DFT results

Formula & Symmetry & Method & Volume per atom [Å³ per atom] & observed \\
\hline
BiO$_{2}$ & P4$_{2}$/mnm & rev-vdW-DF2 & 16.3 & BiO2 (P21/m): volume 23.80 Å³/atom (298 K, diffraction) \\